DFT results

We ran r²SCAN on Ga5 Rh1 (I4/mcm) and found that its cell volume per atom is 16.7 Å3/atom. We ran r2SCAN+rVV10 on Zr2Cu2Ga3 (Cmcm) and found that its cell volume per atom is 16.2 Å3/atom. When cubic barium plutonate is calculated with r²SCAN, the cell volume per atom is 17.0 Å3/atom. Experimentally, BaPuO3 (Pnma) has a volume of 16.84 Å³/atom (diffraction). We ran r²SCAN on Sc2SnO5 (Cmcm) and found that its cell volume per atom is 13.4 Å3/atom. We ran r²SCAN on Ag3Cd (P4/mmm) and found that its cell volume per atom is 18.0 Å3/atom. We ran r²SCAN on C3 N1 Ta6 (R3) and found that its cell volume per atom is 12.7 Å3/atom. When Ag1 Ca1 F6 La1 (P3) is calculated with PBE0, the cell volume per atom is 14.1 Å3/atom. When Fe1 Pu1 Si2 (P21/m) is calculated with r²SCAN, the cell volume per atom is 16.3 Å3/atom.